Simulation summary

When MgC2 (space group P42/mnm) (+1.5% biaxial strain in the (100) plane) is calculated with hybrid DFT (HSE06), the mean atomic volume is 12.9 Å³ per atom.

When orthorhombic SrPd₃Ge (space group No. 74) is calculated with PET-OMat-S (machine-learned potential), the mean atomic volume is 21.4 Å³ per atom.

We ran PET-OMAD-S (machine-learned potential) on monoclinic BaAl₂TiO₆ (space group No. 14) (at 2.5 GPa) and found that its mean atomic volume is 12.3 Å³ per atom.

We ran DFT-PBEsol on hexagonal Sc₃SnP₂ (space group No. 194) and found that its mean atomic volume is 20.1 Å³ per atom.

When Mg5Zr4 (space group I4/mmm) (+1% biaxial strain in the (110) plane) is calculated with r2SCAN+D3(BJ), the mean atomic volume is 22.5 Å³ per atom.

When rhombohedral V₄W (space group No. 166) (at 4.5 GPa) is calculated with PET-OMat-S (machine-learned potential), the mean atomic volume is 13.7 Å³ per atom.

In the lab, unstrained Na2O (Fm-3m) shows a volume of 14.25 Å³/atom (diffraction). We ran DFT-PBEsol on cubic sodium monoxide (space group No. 227) (+1% biaxial strain in the (111) plane) and found that its mean atomic volume is 41.3 Å³ per atom.

We ran DFT-PBEsol on Al2Cu3 (space group R-3m) and found that its mean atomic volume is 13.0 Å³ per atom.

Experimentally, TaPbSe2 (P-6m2) has a volume of 23.96 Å³/atom (diffraction). We ran r2SCAN+SOC on TaPbSe2 (space group P63/mmc) and found that its mean atomic volume is 24.6 Å³ per atom.

In the lab, UIrGa5 (P4/mmm) shows a volume of 17.96 Å³/atom (diffraction). We ran DFT-PBEsol on UIrGa5 (space group P4/mmm) and found that its mean atomic volume is 17.4 Å³ per atom.

In the lab, unstrained Mg3Nb6O11 (P-3m1) shows a volume of 11.80 Å³/atom (diffraction). When trigonal Mg₃Nb₆O₁₁ (space group No. 164) (-2.25% biaxial strain in the (0001) plane) is calculated with DFT (r2SCAN), the mean atomic volume is 11.5 Å³ per atom.

Measurements on C4F12O5Sb2 (C2/c) at ambient pressure find a volume of 14.76 Å³/atom (diffraction). When monoclinic C₄F₁₂O₅Sb₂ (space group No. 15) (at 3 GPa) is calculated with rVV10, the mean atomic volume is 12.1 Å³ per atom.